DFT results

At the DFT (PBE) level, the (010) surface of CGeSi4 (Imm2) (7.2 Å film) shows a computed band gap of 0.0 eV.
At the DFT (r2SCAN) level, a (010)-oriented surface of Sn₂Zr (No. 70) (9.7 Å thick layer) (remark: doubtful: it includes the strain energy of another functional's geometry) shows a surface energy per unit area of 1.1 J/m2.
At the DFT (PBE) level, the V_Si× defect (next to 3 Mo, 5 Si and 2 W) in MoW₂Si₆ (No. 69) (27-atom supercell) shows an electronic DOS in a window of about ±0.4 eV centered on the Fermi energy of 0.348 states/eV per atom.
According to DFT (PBEsol), AlInCs₂Cl₆ (No. 225) has an enthalpy of formation of -1.7 eV atom⁻¹.
According to DFT (PBEsol), CoVSi (No. 216) has a computed smallest valence-to-conduction band gap at the same k-point of 1.048 eV.
At the WC level, a (111)-oriented surface of Rh₃Hf (No. 221) (9.1 Å thick layer) shows an electronic DOS in a window of about ±0.2 eV centered on the Fermi energy of 1.043 states/eV per atom.
According to DFT (PBEsol), a (001)-oriented surface of rock-salt lanthanum monosulfide (No. 225) (14.5 Å thick layer) has a WF of 2.3 eV. As measured, LaS (phase not stated) has a work function of 4.15 eV (1700 K, thermionic emission).
According to DFT (PBEsol), KI (Fm-3m) has a computed smallest valence-to-conduction band gap at the same k-point of 3.712 eV. When it is measured, the optical gap is 5.8 eV (lowest absorption peak).
At the DFT (LDA) level, the (11-20) surface of 2H-CuInO2 (P63/mmc) (4.9 Å film) shows an average nearest-neighbor distance of 1.861 angstrom, a slab thickness d between the centres of the outermost atoms of 3.203 angstrom and a minimum nearest-neighbour distance of 1.775 angstrom.
According to DFT (PBE), a (001)-oriented surface of magnesium metasilicate (No. 12) (11.1 Å thick layer) has a surface energy per unit area of 1.4 J/m2.
At the DFT (r2SCAN) level, TiBiRu2O6 (R3) (remark: doubtful) shows an electronic DOS in a window of about ±0.4 eV centered on the Fermi energy of 0.364 states/eV per atom and a spin polarisation of the electronic states near the Fermi level of -68.77 %.
At the DFT (PBE) level, a (111)-oriented surface of Cu3Au-type MnPt₃ (4.5 Å thick layer) (remark: doubtful) shows an electronic DOS in a window of about ±0.2 eV centered on the Fermi energy of 1.089 states/eV per atom and a spin polarisation of the electronic states near the Fermi level of -1.91 %.